First-principles data

| compound | symmetry | system | observed | theory | remark | result |
|---|---|---|---|---|---|---|
| Sr3Ir | Cmcm | (010) surface | - | r2SCAN+rVV10 | - | specific surface energy 0.37 J/m2 |
| pyrochlore Ge2O7Y2 (211) | - | - | - | r2SCAN | - | ionization potential (IP) 6.10 eV |
| BaCd2Sb2 (barium cadmium antimonide) | Pnma, no. 62 | - | - | r2SCAN | - | density ρ 6.26 g/cm3; decomposition energy (negative if stable) 26 meV/atom; cohesive energy of the solid 2.53 eV per atom |
| Li7NbO6 (lithium niobium oxide) | R3, no. 146 | - | - | HSE06 | - | κ_lat (a axis, 300 K, HSE06 BTE) 3.05 W/(m·K); lattice contribution to the thermal conductivity along b at 300 K (Boltzmann transport, HSE06 hybrid functional) 3.05 W/(m·K); c-axis lattice thermal conductivity at 300 K from the Boltzmann transport equation with HSE06 4.22 W/(m·K); κ-weighted median phonon MFP (HSE06, BTE, 300 K) 16.9 nm; isotropic average of κl at 300 K in the absence of isotopic disorder (HSE06 Boltzmann transport calculation) 3.45 W/(m·K); four-phonon contribution to the total scattering rate of heat-carrying phonons at 300 K (HSE06) 9 % |
| CSiW3 | Cmcm, no. 63 | - | - | r2SCAN | - | volume per atom 13.0 Å^3/atom |
| ordered Ge0.75Si0.25 | P3m1, no. 156 | - | - | r2SCANh | - | E_form 0.02 eV per atom |
| Y5Ru2Bi | I4/mcm | - | - | r2SCAN | - | magnetic moment per atom 0.00 μB/atom |
| IrGe (iridium germanide) | Pnma, no. 62 | - | volume = 15.37 Å³/atom (diffraction) | revTPSS | - | volume per atom 15.3 Å^3/atom |
| TiMo2Te6 (titanium molybdenum telluride) | Cm, no. 8 | - | - | r2SCAN+rVV10 | the magnetic order is undecided | magnetic moment per atom 0.00 μB/atom |
| CeHfTaO6 (cerium hafnium tantalum oxide) | P312, no. 149 | - | - | HSE06 | - | E_form -3.42 eV per atom |
| Er2Mo2O7 | P1 | - | - | r2SCAN+U, at 300 K with vibrations | - | atomic volume at 300 K with phonon contributions (r2SCAN+U) 12.39 Å^3/atom |
| intermetallic Nb3W (013) | Immm, no. 71 | - | - | r2SCAN | - | work function 3.82 eV |
| CuZn2AlTe4 (copper zinc aluminum telluride) | I-42m, no. 121 | - | - | HSE06 | - | calculated band gap 2.26 eV |
| CdF5InOZn | Cmmm, no. 65 | - | - | r2SCAN+rVV10 | or more | highest hole effective mass in any crystal direction 50 m_0 |
| AgCuB2Se4 | I-4 | - | - | r2SCAN | - | volume per atom 18.1 Å^3/atom |
| Zr | Fm-3m | - | Zr (P63/mmc): cohesive energy = 6.316 eV per atom (sublimation energy); Zr (hexagonal, P63/mmc): density = 6.52 g/cm³ (single crystal, 298 K) | r2SCAN | - | density ρ 6.49 g/cm3; cohesive energy of the solid 5.62 eV per atom; electronic density of states at the Fermi level N(EF) 1.431 per eV per atom |
| Li4RuH6 (lithium ruthenium hydride) | R-3c, no. 167 | - | - | r2SCAN+rVV10 | - | volume per atom 8.4 Å^3/atom |
| CsCl-type InLa | Pm-3m, no. 221 | - | - | r2SCAN+rVV10 | - | calculated band gap 0.00 eV |
| BaLa2O4 (barium lanthanum oxide) | Fd-3m, no. 227 | - | - | HSE06 | - | volume per atom 20.5 Å^3/atom |
| TiAuTl | F-43m | - | - | r2SCAN | - | volume per atom 21.4 Å^3/atom |
| PtSSe | P3m1, no. 156 | temperature: 600, bands: hse06, doping: 20 | - | Boltzmann transport in two models of scattering (r2SCAN's bands fitted to HSE06's, with spin-orbit coupling) | - | dual-sign Seebeck coefficient at 600 K 0.0 μV/K |
| Mn2NSe | I-42d, no. 122 | - | - | r2SCAN | - | E_form -0.59 eV per atom |
| GeO4S | Pnma, no. 62 | - | - | r2SCAN+rVV10 | - | density ρ 3.56 g/cm3; decomposition energy (negative if stable) 127 meV/atom; cohesive energy of the solid 4.48 eV per atom |
| In3SnO6 (indium tin oxide) | R3, no. 146 | (0001) face | - | r2SCAN | - | specific surface energy 0.24 J/m2 |
| beta-BiO4Ta | - | - | - | r2SCAN+rVV10 | - | E_form -2.47 eV per atom |
| HgTaSe2 | P-6m2 | - | - | r2SCAN+rVV10 | - | density ρ 8.88 g/cm3; decomposition energy (negative if stable) 57 meV/atom; cohesive energy of the solid 4.27 eV per atom; electronic density of states at the Fermi level N(EF) 0.52 per eV per atom |
| intermetallic LiCaGa2 | Cmcm, no. 63 | - | - | r2SCAN+rVV10 | - | bandwidth of hyperbolic dispersion 0.00 eV; chroma 6; L* 81; a* value -2; color coordinate b* 5; smallest principal value of ħω_p 3.31 eV |
| CaYBiTe2 (calcium yttrium bismuth telluride) | P4/nmm, no. 129 | - | - | r2SCAN+rVV10 | - | volume per atom 30.4 Å^3/atom |
| SrHfS3 | R-3 | - | - | r2SCAN with the gap of HSE06, with independent particles | - | 193 nm k value of the film 1.17; index of refraction of the film at 193 nm 2.36 |
| Ga2GeP4Zn (102) | I-42m, no. 121 | - | - | r2SCAN | - | specific surface energy 0.92 J/m2 |
| Sb2Te3 | Pnma, no. 62 | - | - | r2SCAN+rVV10 | - | decomposition energy (negative if stable) 16 meV/atom |
| AsCdGaSe | R3m, no. 160 | - | - | r2SCAN+rVV10 | - | density ρ 5.55 g/cm3; decomposition energy (negative if stable) 44 meV/atom; cohesive energy of the solid 3.07 eV per atom |